CoCuAg₂ (Fm-3m) by EAM (force field) (remark: without LO-TO splitting) → highest-frequency Γ mode without LO–TO splitting 199 cm^-1
Pt₂Si (I4/mmm), +1.12% shear, axes [100] and [001] by DFT (PBEsol) (remark: without LO-TO splitting) → highest-frequency Γ mode without LO–TO splitting 344 cm^-1
HgZnSe2 (R3m) by DFT (PBE) (remark: without LO-TO splitting) → highest-frequency Γ mode without LO–TO splitting 197 cm^-1
half-Heusler HfPdSn by PET-OMAD-S (machine-learned potential) (remark: without LO-TO splitting) → highest-frequency Γ mode without LO–TO splitting 186 cm^-1
PbTiO₃ (P4mm), biaxially strained by +2% in the (001) plane by DFT (PBEsol) (remark: without LO-TO splitting) → highest-frequency Γ mode without LO–TO splitting 602 cm^-1 [experiment: unstrained PbTiO3 (tetragonal perovskite, P4mm): highest zone-centre phonon = 626.8 cm⁻¹ (ceramic, 300 K, unpolarised Raman)]
B1 HfC, pressurized to 8 GPa by PET-OMAD-S (machine-learned potential) (remark: without LO-TO splitting) → highest-frequency Γ mode without LO–TO splitting 432 cm^-1
AgBiTe₂ (R-3m) by DFT (PBEsol) (remark: without LO-TO splitting) → highest-frequency Γ mode without LO–TO splitting 117 cm^-1
ordered Ta₀.₄Nb₀.₆ (R-3m) by PET-OMat-S (machine-learned potential) (remark: without LO-TO splitting) → highest-frequency Γ mode without LO–TO splitting 185 cm^-1
Ca₂N (R-3m), biaxially strained by -1.5% in the (0001) plane by revPBE (remark: without LO-TO splitting) → highest-frequency Γ mode without LO–TO splitting 412 cm^-1
IrRhAl₂ (P4/mmm) by MACE-MPA-0 (machine-learned potential) (remark: without LO-TO splitting) → highest-frequency Γ mode without LO–TO splitting 314 cm^-1
ordered Ti₀.₅Zr₀.₅Ni (Fm-3m), cell parameters taken from TiNi₂Al by DFT (PBEsol) (remark: without LO-TO splitting) → highest-frequency Γ mode without LO–TO splitting 285 cm^-1
hcp Ti, biaxially strained by -1.2% in the (0001) plane by DFT (r2SCAN) (remark: without LO-TO splitting) → highest-frequency Γ mode without LO–TO splitting 167 cm^-1
MgCd₂Se₃ (P3m1) by PET-OMAD-S (machine-learned potential) (remark: without LO-TO splitting) → highest-frequency Γ mode without LO–TO splitting 282 cm^-1
ordered In₀.₅Al₀.₅P (P-4m2) by DFT (PBEsol) (remark: without LO-TO splitting) → highest-frequency Γ mode without LO–TO splitting 413 cm^-1
NbMoCSi (P3m1) by MACE-MPA-0 (machine-learned potential) (remark: without LO-TO splitting) → highest-frequency Γ mode without LO–TO splitting 445 cm^-1
α-Ge, pressurized to 3 GPa by DFT (PBEsol) (remark: without LO-TO splitting) → highest-frequency Γ mode without LO–TO splitting 300 cm^-1 [experiment: Ge (diamond cubic, Fd-3m) at ambient pressure: highest zone-centre phonon = 300.5 cm⁻¹ (300 K, micro-Raman spectroscopy)]
rutile-type RuO₂ by DFT-LDA (remark: without LO-TO splitting) → highest-frequency Γ mode without LO–TO splitting 755 cm^-1 [experiment: highest zone-centre phonon = 716 cm⁻¹ (rutile, single crystal, B2g, highest of Raman-active modes only, Raman scattering)]
cubic TiC, biaxially strained by +1.6% in the (110) plane by DFT (r2SCAN) (remark: without LO-TO splitting) → highest-frequency Γ mode without LO–TO splitting 507 cm^-1
Cs₂GeH₆ (Fm-3m) by PET-MAD-S 1.6+D3(BJ) (machine-learned potential) (remark: without LO-TO splitting) → highest-frequency Γ mode without LO–TO splitting 1803 cm^-1
TiTaCN (P4/mmm) by PET-OMAD-S (machine-learned potential) (remark: without LO-TO splitting) → highest-frequency Γ mode without LO–TO splitting 647 cm^-1
HfTi₂C₃ (I4/mmm) by DFT (PBEsol) (remark: without LO-TO splitting) → highest-frequency Γ mode without LO–TO splitting 678 cm^-1
MoP (P-6m2) by PET-OMAD-S (machine-learned potential) (remark: without LO-TO splitting) → highest-frequency Γ mode without LO–TO splitting 401 cm^-1 [experiment: highest zone-centre phonon = 409 cm⁻¹ (single crystal, Raman at room temperature)]
γ-TiAl (P4/mmm), +3% biaxial strain in the (001) plane, other dimensions held by DFT (r2SCAN) (remark: without LO-TO splitting) → highest-frequency Γ mode without LO–TO splitting 284 cm^-1
B2 ZnAu (Pm-3m) by DFT-LDA (remark: without LO-TO splitting) → highest-frequency Γ mode without LO–TO splitting 151 cm^-1
wurtzite LiI by PET-OMAD-S (machine-learned potential) (remark: without LO-TO splitting) → highest-frequency Γ mode without LO–TO splitting 297 cm^-1 [experiment: LiI (Fm-3m): highest zone-centre phonon = 144 cm⁻¹ (film, far-infrared transmission)]
LiC (Immm), pressurized to 8 GPa by DFT (PBEsol) (remark: without LO-TO splitting) → highest-frequency Γ mode without LO–TO splitting 1918 cm^-1 [experiment: LiC (Immm) at ambient pressure: highest zone-centre phonon = 1872 cm⁻¹ (powder, Raman at room temperature)]
B2 MgLa, uniaxial ε_[001] = +2%, ε_⊥ = 0 by PET-OMat-S (machine-learned potential) (remark: without LO-TO splitting) → highest-frequency Γ mode without LO–TO splitting 187 cm^-1
Ta₂CSi (Pmm2) by DFT (PBEsol) (remark: without LO-TO splitting) → highest-frequency Γ mode without LO–TO splitting 609 cm^-1
half-Heusler HfNiSi, pressurized to 4 GPa by DFT (PBE) (remark: without LO-TO splitting) → highest-frequency Γ mode without LO–TO splitting 307 cm^-1
ordered Ga₀.₅Al₀.₅N (P4/mmm) by DFT (PBEsol) (remark: without LO-TO splitting) → highest-frequency Γ mode without LO–TO splitting 642 cm^-1
TaMo₂ (I4/mmm) by DFT (PBEsol) (remark: without LO-TO splitting) → highest-frequency Γ mode without LO–TO splitting 276 cm^-1
rock-salt ScBi (Fm-3m) by DFT (PBEsol) (remark: without LO-TO splitting) → highest-frequency Γ mode without LO–TO splitting 196 cm^-1